* CaBe2CS (space group P3m1), +1.2% biaxial strain in the (0001) plane: DFT (PBE) E$_{strain}$ 2.428 meV/atom, mean biaxial stress (tension positive) 2.519 GPa
* LaCdGa (space group P-6m2): DFT (PBEsol) mass density 7.299 g/cm3, avg. NN distance r$_{NN}$ 2.918 angstrom, unit-cell parameter a 4.709 angstrom, unit cell dimension c 3.804 angstrom, mean Cd-site bond distance (CN = 3) 2.718 angstrom
* potassium iodide (space group Pm-3m), biaxially strained by +2.4% in the (110) plane: DFT (LDA) atomic volume 36.4 Å3/atom [experimental value: unstrained KI (Fm-3m): volume = 44.09 Å³/atom (diffraction)]
* tetrataenite (FeNi), -2% [110] uniaxial strain: DFT (LDA) magnetic moment 1.46 μ_B/atom [experimental value: unstrained FeNi (alloy, Fm-3m): saturation moment per atom = 1.64 μB (magnetic induction)]
* ScAlN2O8 (space group C2): revPBE (remark: doubtful) hole effective mass (harmonic mean over directions) 6.436 m_0
* ordered Hf$_{0.5}$Zr$_{0.5}$SnSe$_{4}$, atomically thin sheet: DFT (PBE) electron work function 5.69 eV
* CoAg$_{2}$Cu (space group Pmm2), under 3 GPa: DFT (LDA) atomic volume 13.4 Å3/atom
* ordered In$_{2}$S$_{2.5}$Se$_{0.5}$ (space group C2): HSE06@PBE (remark: doubtful: the step to a band edge, which was taken from another method's bands, may not hold here) theoretical E$_{gap}$ 0.77 eV
* Mg$_{2}$ZnO$_{3}$ (space group Immm), biaxially strained by +4.5% in the (001) plane: rigid-ion Morse (force field) E$_{strain}$ 38.28 meV/atom, mean biaxial stress (tension positive) 13.65 GPa
* Ta$_{5}$VN$_{6}$ (space group P-6), -0.5% [1-100] uniaxial strain: DFT (PBEsol) atomic volume 10.9 Å3/atom
* La2Zr2O7 (space group Fd-3m), +4.5% uniaxial strain along [001]: DFT (r2SCAN) atomic volume 14.6 Å3/atom [experimental value: unstrained La2Zr2O7 (Fd-3m): volume = 14.35 Å³/atom (diffraction)]
* SrPbTi2O6 (space group P4/mmm): DFT (PBE) theoretical minimum vertical band gap 2.015 eV
* Ti$_{4}$NbC$_{2}$N$_{3}$ (space group R3m): PET-MAD-S 1.6 (machine-learned potential) E$_{form}$ -1.51 eV atom⁻¹
* ordered Na$_{0.5}$Li$_{0.5}$AlSe$_{2}$ (space group P4/mmm), with the lattice vectors of NaLiSc$_{2}$Se$_{4}$: DFT (PBE) bulk modulus 39 GPa
* ReW3Se8 (space group P-6m2), at 4.5 GPa: DFT (PBE) mean density of states in a window of roughly ±0.4 eV centred on E$_{F}$ 0.261 states/eV per atom
* Y4Pd4AlBi (space group #83): PW91 lowest optical-branch frequency at the BZ center (negative for an imaginary mode) 57.00 1/cm